Computed values

monoclinic Na2AcYS4 (P2/m) by HSE06 -> energy of formation -2.02 eV/atom
tetragonal MnGaSi (I4/mmm) by HISS -> bulk modulus 165 GPa
cubic MgLu3N (Pm-3m) by PBEsol -> bulk modulus 84 GPa
LiAlO2 (P3m1) by HSE06 -> theoretical band gap 7.58 eV
monoclinic aluminum tantalate (AlTaO4) (P2/c) by LDA -> volume 9.8 Å³/atom; vs experiment: AlTaO4 (C2/m): volume 11.73 Å³/atom (diffraction)
orthorhombic copper(I) dicyanamide (CuC2N3) (Cmcm) by MACE-MPA-0+D3(BJ) (machine-learned potential) (remark: doubtful: it relaxed to a cell whose proportions differ from the given one's by over 8%) -> volume 12.8 Å³/atom
rhombohedral NaAgCaPbCl6 (R3) by vdW-DF3-opt1 -> mean electron mass 1.27 m_e
LuGaAl2Se6 (R3m) by r2SCAN -> lowest optical phonon at the zone centre (negative if imaginary) 14.49 cm⁻¹
SrGa2S4 (I422) by PET-MAD-S 1.6+D3(BJ) (machine-learned potential) -> bulk modulus 42 GPa
orthorhombic TiAu5 (Cmmm), at 20 GPa by CHGNet 0.3.0 (machine-learned potential) -> volume 15.9 Å³/atom
tetragonal ordered BaSe0.8Te0.2 (I4/m), on the lattice of Sr5Se4Te by r2SCAN -> lowest optical phonon at the zone centre (negative if imaginary) 47.16 cm⁻¹
orthorhombic TiTaW6 (Amm2) by PBEsol -> density of states within about 0.2 eV of the Fermi level 0.571 states/eV per atom
tetragonal TiCu4Al3 (P4/mmm) by HSE06 -> energy of formation -0.24 eV/atom
rhombohedral scandium trialuminide (ScAl3) (R-3m) by PBEsol -> density of states within about 0.4 eV of the Fermi level 0.357 states/eV per atom
rhombohedral BaIrGa2 (R-3m) by PBEsol -> energy of formation -0.49 eV/atom
hexagonal CrPb2 (P6422) by LAK (remark: doubtful) -> density of states within about 0.2 eV of the Fermi level 0.472 states/eV per atom
CoAl2 (Fm-3m) by HSE06 -> bulk modulus 128 GPa
orthorhombic Ag4Zn2Ga (Cmmm) by PBEsol -> lowest optical phonon at the zone centre (negative if imaginary) 64.61 cm⁻¹
tetragonal zinc tin phosphide (ZnSnP2) (P-4m2), -0.8% biaxial strain in the (001) plane by PBEsol (remark: without LO-TO splitting) -> top optical phonon 334 cm-1
Fe2AlB2 MAB phase by LDA -> net moment 0.46 μB/atom; vs experiment: saturation moment per atom 0.48 μB (2 K, saturation magnetisation)
tetragonal zinc aluminum selenide (ZnAl2Se4) (P-42m), +0.75% uniaxial strain along [110] by r2SCAN -> mean transverse strain -0.170 %
SrPt2Al9 (P6/mmm) by WC -> density of states within about 0.4 eV of the Fermi level 0.366 states/eV per atom
tetragonal MgNiO2 (P4/mmm) by PET-OMat-S (machine-learned potential) -> bulk modulus 164 GPa
La2Y2O4TeSe (Amm2) by r2SCAN+D3(BJ) -> energy of formation -3.35 eV/atom